Experiment gives Si0.5Ge0.5 (alloy, amorphous) an optical gap of 1.45 eV (film, hydrogenated a-Si,Ge:H, about 50 at.% Ge, glow discharge, Tauc plot).
Task: estimate the GW (G₀W₀@PBE) result for wurtzite SiGe (space group P6₃mc).
Answer: computed band-gap energy 0.88 eV

Task: estimate the PBEsol result for PdPt₃Si₄ (palladium platinum silicide) (space group Amm2).
Answer: mass density 11.71 g cm⁻³, mean distance to the closest neighbouring atom 2.431 Å, a-axis lattice constant 3.397 Å, cell length b 6.782 Å, unit cell dimension c 9.896 Å and avg. NN distance at the Pt site (6 neighbors) 2.511 Å

When LiNbO3 (R3c) is measured, the volume is 10.62 Å³/atom (300 K, diffraction).
Task: estimate the PBEsol result for lithium niobate (space group P4mm) (remark: doubtful: the cells may differ in a second way, such as a distortion that only some of them made, so their differences needn't come from the stated change).
Answer: mean atomic volume 12.4 Å^3/atom

Q: What does PBE give for RhCu intermetallic (space group Pmma) (+1.2% strain applied along the [010] axis)?
A: The longest Cu–neighbour distance in the first coordination sphere is 2.718 Å.

Q: What does r²SCAN give for Pb₂SeTe (space group R-3m) (biaxially strained by +0.5% in the (0001) plane)?
A: The lowest optical phonon frequency at Γ (imaginary shown as negative) is 13.06 1/cm.

Task: estimate the PET-OMat-S (machine-learned potential) result for Sr₂CdP₂ (strontium cadmium phosphide) (space group Ibam).
Answer: E_f -0.84 eV/atom

Task: estimate the LDA result for ScGa₂PO₇ (space group Cm) (+0.75% strain applied along the [010] axis).
Answer: computed minimum direct energy gap 4.132 eV

Task: estimate the PBEsol result for orthorhombic GeS (space group Pnma).
Answer: electron effective mass 0.25 m₀

Q: What does PET-OMat-S (machine-learned potential) give for FeCu (space group P4/mmm)?
A: The single-crystal elastic constant C11 is 272.2 GPa, the single-crystal elastic constant C12 is 60.27 GPa, the single-crystal elastic constant C13 is 119.7 GPa, the single-crystal elastic constant C33 is 226.5 GPa and the single-crystal elastic constant C44 is 52.32 GPa.

Q: What does LDA give for TiMoTe₄ (titanium molybdenum telluride) (space group P-6m2) (remark: doubtful: it includes the strain energy of another functional's geometry)?
A: The E_f is -0.40 eV/atom.

Q: What does PET-MAD-S 1.6 (machine-learned potential) give for Si₃C₅ (space group P-43m)?
A: The mean atomic volume is 9.1 Å^3/atom.

Q: What does PBEsol give for TiRuO₄ (titanium ruthenium oxide) (space group P2₁/c) (biaxially strained by +3% in the (010) plane)?
A: The density of states within about 0.4 eV of the Fermi energy is 0.666 states/eV per atom, the degree of spin polarisation around E_F is -13.47 % and the largest local spin magnetic moment μ_spin is 0.318 μB.

Task: estimate the HSE06 result for Na6GeTe (space group P-6m2).
Answer: computed band-gap energy 0.00 eV

Q: What does PET-OMat-S (machine-learned potential) give for Rb₃SbSe₄ (space group I-42m)?
A: The mean atomic volume is 48.7 Å^3/atom.

Q: What does PET-MAD-S 1.6 (machine-learned potential) give for In₂PBr (space group Ima2)?
A: The mean atomic volume is 28.4 Å^3/atom.

Q: What does WC give for NaScSe₂ (sodium scandium selenide) (space group I4₁/amd) (remark: doubtful: it includes the strain energy of another functional's geometry)?
A: The E_f is -1.60 eV/atom.

Task: estimate the PBE result for HfZrW₄ intermetallic (space group F-43m) (biaxially strained by +4.5% in the (001) plane).
Answer: density of states within about 0.2 eV of the Fermi energy 0.481 states/eV per atom, strain energy per atom 65.28 meV atom⁻¹ and ⟨σ_∥⟩ (tension positive) 11.68 GPa

Experimentally, Cu2O (Pn-3m) has a band gap of 2.1 eV (298 K).
Q: What does HSE03 give for cuprous oxide (space group Pn-3m)?
A: The computed band-gap energy is 1.83 eV.

Q: What does PBE+U give for Ba₇FePt₂O₁₂ (barium iron platinum oxide) (space group R32)?
A: The mean atomic volume is 16.9 Å^3/atom.

Task: estimate the optB88-vdW result for Pt₇Si₄ (platinum silicide) (space group Imm2).
Answer: density of states within about 0.4 eV of the Fermi energy 0.347 states/eV per atom

Q: What does PET-MAD-S 1.6 (machine-learned potential) give for GeSn₅N₈ (space group R-3m)?
A: The incompressibility is 188 GPa.

Task: estimate the PBE result for LiMnAs (space group P4/nmm).
Answer: computed minimum direct energy gap 0.670 eV

Q: What does PET-OMAD-S (machine-learned potential) give for TiMoN2 (space group P63/mmc)?
A: The single-crystal elastic constant C44 is 200.5 GPa.

Task: estimate the PBE result for HgZnSSe (space group P3m1) (-3% biaxial strain in the (0001) plane).
Answer: strain energy per atom 13.12 meV atom⁻¹ and ⟨σ_∥⟩ (tension positive) -2.774 GPa